Formula, Space group, Case, lab value, Theory, Result
Y3Cu2Ga, P-3m1, (01-14) surface, -, r²SCAN+rVV10, surface energy 1.31 J/m2
orthorhombic La₂TiO₅, -, -, -, "the study of doping limits (r²SCAN, against HSE06's band edges)", n-type doping limit below the conduction-band bottom 0.25 eV; p-type doping limit above the valence-band top 1.71 eV
ordered ZnSe₀.₇₅S₀.₂₅(110) surface, "P4̄3m, no. 215", -, -, r²SCAN+rVV10, surface energy 0.58 J/m2
RuIn₃, "P4₂/mnm, no. 136", -, -, r2SCAN meta-GGA, shear modulus 54 GPa; Young's modulus 135 GPa
SrGa₂As₂, "P2/m, no. 10", -, -, r2SCAN meta-GGA, binding energy of a hydrogen-like donor 6.6 meV; orbital radius of a hydrogen-like donor 61.4 Å; static permittivity that screens a point charge 17.4
ordered Mg₀.₅Zn₀.₅Ag, "Fm3̄m, no. 225", -, volume 16.78 Å³/atom (diffraction), r2SCAN meta-GGA, volume 16.6 Å³/atom
LiSiF₅, "P1̄, no. 2", -, -, GW (G0W0 from r²SCAN), theoretical band gap 13.61 eV
HoGaO₃, "Pnma, no. 62", -, -, "r²SCAN+U (on a learned potential's structures, which DFT didn't relax again where its forces were small, with any size correction from that potential's own relaxations)", migration barrier for O by vacancies in all three directions 0.81 eV
Hf₂Mo₂C₃(311̄) surface, "C2/m, no. 12", -, -, r2SCAN meta-GGA, work function 3.77 eV
Pd₃CuGa, "Cmmm, no. 65", -, -, r2SCAN meta-GGA, volume 14.0 Å³/atom
FeIrO4, Cmmm, -, -, HSE06 hybrid DFT, theoretical least direct gap 1.33 eV
antiperovskite Cr3GaN, Pm-3m, -, -, DFT (PBEsol), shear modulus 127 GPa; Young's modulus 328 GPa
HfZr9In2, Amm2, -, -, r2SCAN meta-GGA, volume 22.9 Å³/atom
LaFeRhSi₂, "I4̄m2, no. 119", -, -, r2SCAN meta-GGA, formation energy -0.79 eV/atom
Ag₇Cd₄ZnGe₄S₁₆, "P1, no. 1", -, -, r²SCANh, density 4.69 g/cm³; energy above competing phases 50 meV/atom
ordered Ba₀.₂Sr₀.₈O, "R3̄m, no. 166", -, -, HSE06 hybrid DFT, theoretical band gap 4.24 eV
Li₂MnN₂, "P3̄m1, no. 164", -, -, r2SCAN meta-GGA, shear modulus 113 GPa; Young's modulus 258 GPa
Cu8Si3CS12, P1, -, -, B3LYP, volume 19.5 Å³/atom
AuSb₁₅Si₁₆Te₄₈, "P1, no. 1", -, -, r²SCAN+rVV10, density 5.54 g/cm³; energy above competing phases 8 meV/atom; cohesive energy 3.16 eV/atom; states at Fermi level 0.13 per eV per atom
Sr7CaCr8O32, P1, -, -, r2SCAN meta-GGA, theoretical band gap 3.09 eV
Ag₂ZnSiSe₄, "I4̄, no. 82", -, -, DD-r²SCANH with spin-orbit coupling, theoretical band gap 2.19 eV
MnSn₂I₆, "C2/m, no. 12", -, -, r²SCAN+U+rVV10, volume 35.6 Å³/atom
ordered Cd₀.₇₅Zn₀.₂₅O, "Pmn2₁, no. 31", -, -, HSE06 hybrid DFT, net magnetic moment 0.00 μB/atom
orthorhombic Gd₂TiO₅, -, -, -, r²SCAN+rVV10, bulk modulus 146 GPa